Simulation summary

Compound	Symmetry	Functional	Cell volume per atom [Å^3/atom]	experimental value
monoclinic InGa$_2$S$_2$Se	Cm, monoclinic	PET-OMat-S+D3(BJ) (machine-learned potential)	24.6	-
rhombohedral PtNi$_3$	R$\bar{3}$m, rhombohedral	DFT (PBEsol)	11.9	-
orthorhombic TaGeTe$_4$	Cmc2$_1$, orthorhombic	r²SCAN+D3(BJ)	28.1	-
TaSi3Ge4	P-43m	vdW-DF	24.6	-
tetragonal ReIr$_4$	I4/m, tetragonal	r2SCAN meta-GGA	14.3	-
tetragonal Re$_8$CrFeSi$_6$	I$\bar{4}$2m, tetragonal	MACE-MPA-0 (machine-learned potential)	13.1	-
rhombohedral Sr$_2$AuP	R3m, rhombohedral	HSE06 hybrid DFT	32.5	-
orthorhombic Ta$_2$RhCo	Pmmm, orthorhombic	PET-OMat-S (machine-learned potential)	15.1	-
tetragonal SrIrCoSi$_2$	I$\bar{4}$m2, tetragonal	r2SCAN meta-GGA	17.3	-
Ti4GeN2O	Amm2	r2SCAN meta-GGA	11.3	-
orthorhombic BaYAgSe$_3$	Cmcm, orthorhombic	r2SCAN meta-GGA	27.2	volume 26.36 Å³/atom (diffraction)
hexagonal LiSrP	P$\bar{6}$m2, hexagonal	r2SCAN meta-GGA	22.5	-